First-principles data

- trigonal GeHgS (P3m1, #156), -2.4% biaxial strain parallel to (0001): rVV10 theoretical smallest direct gap 1.452 eV
- Ga4Al2P5Sb (P3m1): HSE06 theoretical smallest direct gap 0.421 eV, hole mass (harmonic mean over directions) 0.272 m_e, shear modulus (Hill average) 48.81 GPa, Young's modulus (Hill average) 121.7 GPa, elastic constant C11 150.1 GPa, elastic constant C12 48.71 GPa
- tetragonal sodium mercury selenide Na2HgSe2 (I4/mmm, #139): N12 theoretical smallest direct gap 1.345 eV
- cubic spinel germanium nitride, at 5 gigapascals: B1WC theoretical smallest direct gap 3.475 eV
- tetragonal sodium calcium phosphide NaCaP (P4/nmm, #129): r²SCAN0 theoretical smallest direct gap 3.088 eV
- rhombohedral cadmium hafnium tin oxide Cd2HfSnO6 (R3, #146): PBEsol theoretical smallest direct gap 1.946 eV
- NaK2Rb2F5 (C2/m): DSH theoretical smallest direct gap 12.12 eV
- Hf3ZrS8 (P2/m): HSE12 theoretical smallest direct gap 1.598 eV
- rhombohedral CdMgSSe (R3m, #160), +1.5% biaxial strain parallel to (0001): PBEsol theoretical smallest direct gap 1.160 eV
- tetragonal cadmium tin zinc telluride CdSnZn2Te4 (I-4, #82), under uniaxial strain of +0.75% in the [001] direction: HSE06 theoretical smallest direct gap 1.834 eV, energy relative to the unstrained cell 0.114 meV/atom, uniaxial stress, positive in tension 0.144 GPa
- orthorhombic Al2AsO8P (Cmmm, #65), +1.2% shear, axes [001] and [100]: PBEsol theoretical smallest direct gap 1.810 eV
- hexagonal FScSe (P63/mmc, #194): DD-r²SCANH theoretical smallest direct gap 2.008 eV
- α-PbO2-type germanium dioxide, +1.5% shear, axes [010] and [100]: PBEsol theoretical smallest direct gap 1.895 eV [observed: unstrained GeO2 (rutile, P42/mnm): optical gap = 5.35 eV (direct-allowed transition)]
- rhombohedral lanthanum gallate (R-3c, #167), under uniaxial strain of +3.6% in the [1-100] direction: B1WC theoretical smallest direct gap 5.049 eV [observed: unstrained LaGaO3 (orthorhombic perovskite, Pnma): band gap = 4.4 eV]
- SrBi2O4 (R-3m), +4.5% uniaxial strain along [11-20]: GW (G0W0@HSE06) theoretical smallest direct gap 3.829 eV
- rhombohedral lutetium bismuth oxide LuBiO3 (R-3, #148), at 2 gigapascals: HSE06 theoretical smallest direct gap 3.645 eV
- orthorhombic Ge3Si3Sn2 (Cmm2, #35): HSE06 (remark: doubtful) theoretical smallest direct gap 0.667 eV
- monoclinic Cu2In2S2Se3Zn (Cm, #8): evGW0@r²SCAN theoretical smallest direct gap 0.587 eV
- rhombohedral palladium lead fluoride PdPbF6 (R-3, #148), -1% biaxial strain parallel to (0001): AM05 theoretical smallest direct gap 1.823 eV
- rhombohedral As6Ga5In3P2 (R3m, #160), +0.8% biaxial strain parallel to (0001): CAM-B3LYP theoretical smallest direct gap 2.881 eV, energy relative to the unstrained cell 1.557 meV/atom, mean in-plane stress, positive in tension 1.274 GPa
- bismuthinite (bismuth sulfide) (Pnma, #62), under uniaxial strain of -2.4% in the [001] direction: rVV10 theoretical smallest direct gap 1.216 eV [observed: Bi2S3 (Pnma): smallest direct gap = 1.7 eV (electrodeposited film)]
- B2CO (I-42d), at 5 GPa: DD-RSH-CAM theoretical smallest direct gap 5.827 eV
- Al2PSb (R3m), +2.4% biaxial strain in the (0001) plane: TASK theoretical smallest direct gap 1.593 eV
- NaLaTe2 (R-3m): HSE06 theoretical smallest direct gap 2.864 eV, hole mass (harmonic mean over directions) 0.777 m_e, shear modulus (Hill average) 16.14 GPa, Young's modulus (Hill average) 40.56 GPa, elastic constant C11 59.12 GPa, elastic constant C12 17.77 GPa
- triclinic BF4H3O (P-1, #2), at 6 gigapascals: rVV10 theoretical smallest direct gap 8.166 eV
- tetragonal magnesium zinc oxide MgZnO2 (I41/amd, #141), at 5 gigapascals: HSE06 theoretical smallest direct gap 5.097 eV [observed: MgZnO2 (alloy, P63mc): band gap = 4.5 eV (film)]
- Rh2O3(II)-type indium oxide, under uniaxial strain of -1.5% in the [010] direction: optB88-vdW theoretical smallest direct gap 1.097 eV [observed: unstrained In2O3 (Ia-3): band gap = 2.95 eV (ceramic, diffuse reflectance)]
- HfZrO4 (P21/c): HSE06 theoretical smallest direct gap 5.349 eV
- trigonal AlAs5Ga5P (P3m1, #156): HISS+SOC theoretical smallest direct gap 1.689 eV
- rhombohedral cadmium sulfide (R3m, #160), +2.25% biaxial strain parallel to (0001): HSE06 theoretical smallest direct gap 2.053 eV, energy relative to the unstrained cell 7.759 meV/atom, mean in-plane stress, positive in tension 2.133 GPa [observed: unstrained CdS (hexagonal, P63mc): band gap = 2.42 eV]
- tetragonal magnesium cadmium mercury telluride MgCd2HgTe4 (I-42m, #121): DD-RSH-CAM theoretical smallest direct gap 1.793 eV
- rhombohedral BaO3Sb (R-3, #148): GW (G0W0@r²SCAN) theoretical smallest direct gap 2.988 eV [observed: BaO3Sb (breathing-distorted cubic perovskite, Fm-3m): smallest direct gap = 2.54 eV (powder, 300 K, diffuse reflectance spectroscopy)]